Cs3OBr (space group P63/mmc) was studied in r²SCAN+rVV10, where its formation enthalpy equals -1.58 eV per atom.
Within DFT-r2SCAN, LaGa2Al2 (space group I4/mmm, tetragonal) is found to have a net magnetization of 0.00 μB/atom.
Within DFT-r2SCAN, Ti13Co8Al9 (space group R3m, rhombohedral) is found to have a formation enthalpy of -0.50 eV per atom.
Within DFT-r2SCAN, CaLaMgTaO6 (space group Pc) is found to have an average volume per atom of 12.3 Å³ per atom.
NbPt (space group Pmma) was studied in DFT-r2SCAN (remark: the magnetic order is undecided), where its net magnetization equals 0.00 μB/atom.
stannite-type Cu2HgGeTe4 was studied in r²SCAN+rVV10, where its degree of elongation of the equilibrium particle shape equals 1, its equilibrium morphology flatness equals 1.09, its area fraction of the dominant facet family in the Wulff shape equals 24 %, its mean surface energy of the equilibrium morphology equals 0.49 J/m2, its formation energy ΔE_f for a 5 nm crystallite equals -0.017 eV per atom and its sphericity (Wulff construction) equals 0.97.
When CaSiO3 (phase not stated) is measured, the density is 2905 kg/m³. pseudowollastonite (monocalcium silicate) (space group C2/c, monoclinic) was studied in DFT-r2SCAN, where its ρ equals 2.92 g/cc, its ΔE vs. competing phases equals 17 meV/atom and its cohesive energy of the solid equals 6.31 eV per atom.
Within DFT-r2SCAN, KTlSbF5 (space group Cmcm, orthorhombic) is found to have a net magnetization of 0.00 μB/atom.
Within r²SCAN+rVV10, rubidium metatitanate (space group Cmce, orthorhombic) is found to have a formation enthalpy of -2.65 eV per atom.
LiCaP (space group Pnma) was studied in DFT-r2SCAN, where its ρ equals 2.27 g/cc, its ΔE vs. competing phases equals -80 meV/atom and its cohesive energy of the solid equals 3.55 eV per atom.
Within DFT-r2SCAN, Fe5Co2 (space group C2/m, monoclinic) (elements: metals) is found to have a formation energy of the most stable exchange antisite pair of 0.00 eV.
Within DFT-r2SCAN, Cu2Sn (space group P4/nmm, tetragonal) is found to have a net magnetization of 0.00 μB/atom.
Within RPBE, the (111) surface of Zr3In (space group Pm-3m) is found to have an E_ads(H) from RPBE of -1.11 eV.
Hf6Pd7Al16 (space group Fm-3m, cubic) was studied in DFT-r2SCAN, where its bulk modulus B equals 143 GPa.
Within HSEsol, Cu8ZnBe15Ga8Te32 (space group P-4, tetragonal) is found to have a net magnetization of 0.00 μB/atom.
The (110) surface of chalcopyrite BeSnAs2 (space group I-42d) was studied in r²SCAN+rVV10, where its electron affinity at the semilocal level equals 4.18 eV and its semilocal IP equals 5.07 eV.
Within DFT-r2SCAN, the (100) surface of GdPd2Ga (space group Pnma) is found to have a work function of 2.84 eV.
Y3Ge5 (space group Fdd2, orthorhombic) was studied in phonons alone in r²SCAN, at 300 K, where its electronic mean free path ℓ at T = 300 K calculated with r²SCAN equals 3.0 nm.
La2Pd2Ge (space group C2/c, monoclinic) was studied in DFT-r2SCAN, where its average volume per atom equals 22.6 Å³ per atom.
Sr3NiV12O32 (space group Cm, monoclinic) was studied in r²SCAN+U, where its calculated band gap E_g equals 1.02 eV.
Cr3Si4 (space group I4/mmm, tetragonal) was studied in DFT-r2SCAN, where its average volume per atom equals 11.6 Å³ per atom.
LuCoSn (space group Pnma, orthorhombic) was studied in r²SCAN+rVV10, where its bulk modulus B equals 84 GPa.
Ti7Sn4 (space group R-3m) was studied in r²SCAN+rVV10, where its bulk modulus B equals 108 GPa.
Experiment gives KAs (P212121) a volume of 31.13 Å³/atom (293 K, diffraction). Within r²SCAN+rVV10, KAs (space group P212121, orthorhombic) is found to have an average volume per atom of 30.5 Å³ per atom.